crystal  space group  case  functional  remark  result  experimental value
demicheleite-(Br) (BiSBr)  -  -1.5% biaxial strain in the (100) plane  HSE06@PBE  -  calculated band-gap energy 2.61 eV  unstrained BiSBr (Pnma): optical gap = 1.96 eV (optical absorption)
CdZnO2  P3m1  -  SevenNet-l3i5 (machine-learned potential)  -  lowest Γ-point phonon frequency excluding acoustic modes (imaginary reported as negative) 38.22 cm-1  -
GaAl2As3  Cm  -  PBEsol  -  V/N 23.0 A^3/atom  -
cubic perovskite BaZrO3  -  started as Amm2  PBE  -  total energy with respect to the Pm-3m structure 0.10 meV atom⁻¹; Poisson's ratio from the Hill-averaged bulk and shear moduli 0.245; polycrystalline longitudinal sound velocity 6.701 km/s; speed of sound (shear waves, polycrystal) 3.895 km/s; elastic Debye temperature θD 518.7 K  Poisson's ratio = 0.31, Debye temperature = 544 K (from elastic constants, ultrasonic pulse echo)
BaCaTi2O6  Fm-3m  -  PBEsol  -  Voigt–Reuss–Hill shear modulus 114.9 GPa; Hill Young's modulus EH 285.6 GPa; elastic stiffness c11 339.3 GPa; elastic stiffness c12 107.8 GPa; elastic stiffness c44 114.4 GPa  -
InGaS2  -  2D form, -1.5% uniaxial strain in its plane, at right angles to a shortest lattice vector  MACE-MPA-0 (machine-learned potential)  -  energy relative to the unstrained structure 1.185 meV atom⁻¹; uniaxial stress as force per unit width (positive for tension) -0.799 N/m  -
LuDyFe4  F-43m  +2.4% biaxial strain in the (001) plane, other dimensions held  PBEsol  -  magnetization M 0.19 μB per atom  -
CaCdSn2  Amm2  -  LAK  -  calculated band-gap energy 0.00 eV  -
HgSe2  Pa-3  -  SCAN  -  near-Fermi-level density of states (DOS, window half-width ≈ 0.4 eV) 0.172 states/eV per atom  -
SbB5N6  Amm2  -  PBE+D2  -  near-Fermi-level density of states (DOS, window half-width ≈ 0.4 eV) 0.202 states/eV per atom  -
ZrTi3Si2Ge2  Pmmm  -  PET-MAD-S 1.6 (machine-learned potential)  -  lowest Γ-point phonon frequency excluding acoustic modes (imaginary reported as negative) -52.56 cm-1  -
Pb2InVO6  Pmm2  +2% biaxial strain in the (001) plane  LDA  -  energy relative to the unstrained structure 5.530 meV atom⁻¹; average of the two in-plane principal stresses (tension taken as positive) 3.052 GPa  -
Sc3AlN  Pm-3m  on the lattice of Sc3InN  PBE  -  mean nearest-neighbour distance 2.422 Å; mean bond length between the Al site and its 12 nearest neighbours 3.163 Å  -
TiCu  P-6m2  -  r2SCAN  -  near-Fermi-level density of states (DOS, window half-width ≈ 0.2 eV) 1.095 states/eV per atom; average vF 2.872 10⁵ m/s  -
TlInSSe  P4/mmm  at 0.5 GPa  PBE  -  near-Fermi-level density of states (DOS, window half-width ≈ 0.2 eV) 0.491 states/eV per atom; average vF 7.333 10⁵ m/s  -
MgSnO2  Imma  -3.6% uniaxial strain along [010]  r2SCAN+D3(BJ)  doubtful  orientationally averaged effective hole mass (harmonic average) 0.936 m_0  -
Al5C3N  P63/mmc  +1% uniaxial strain along [0001]  PBEsol  -  calculated Eg^dir 2.064 eV  -
delafossite CuRhO2  -  +3% biaxial strain in the (0001) plane  SevenNet-0 (machine-learned potential)  -  V/N 12.6 A^3/atom  unstrained CuRhO2 (R-3m): volume = 11.71 Å³/atom (diffraction)
Y3Fe5GeO14  P3  -  PBE+U  -  max. atomic spin moment ms 4.250 μ_B  -
RbFeZr2O6  Amm2  -  PBEsol  not the ground state  V/N 14.1 A^3/atom  -
SrScSn2Si2  Amm2  -1% biaxial strain in the (001) plane  LDA  -  V/N 22.0 A^3/atom  -
PbZnSTe  P4/mmm  at 1 GPa  r2SCAN  -  (V − V0)/V0 -1.760 %  -
Cd5ZnS5Se  P2  -1.5% uniaxial strain along [001]  PBEsol  -  effective mass of electrons 0.11 m_0  -
WFeCu2Sb2  P4mm  -  PBEsol  -  V/N 15.9 A^3/atom  -
InGaAs2  P-4m2  on the lattice of InGaP2  r2SCAN  without LO-TO splitting  highest-frequency Γ mode without LO–TO splitting 284 cm-1  -
SnSi2Ge3  P3m1  -1% uniaxial strain along [0001]  B3LYP  -  calculated Eg^dir 1.007 eV  -
HfTi2C3  C2/m  -  PET-MAD-S 1.6 (machine-learned potential)  -  enthalpy of formation -1.05 eV atom⁻¹  -
zinc-blende GaP  -  -  PBEsol  -  polycrystalline longitudinal sound velocity 6.135 km/s; speed of sound (shear waves, polycrystal) 3.585 km/s; elastic Debye temperature θD 435.6 K  longitudinal speed of sound = 6.33 km/s, transverse speed of sound = 3.75 km/s, Debye temperature = 446 K (300 K)
TiMoS2Te2  P-6m2  +0.75% biaxial strain in the (0001) plane  PBE+D3(BJ)  -  lattice strain perpendicular to the (0001) planes -0.452 %  -
Fe2IrPd  P4/mmm  +0.8% biaxial strain in the (001) plane  revPBE  -  magnetization M 0.00 μB per atom  -
Sc2In2Al3N7  R3m  -1.5% biaxial strain in the (0001) plane  PBEsol  -  V/N 10.1 A^3/atom  -
MgSiAs2  Pna21  -  PBE  without LO-TO splitting  highest-frequency Γ mode without LO–TO splitting 388 cm-1  -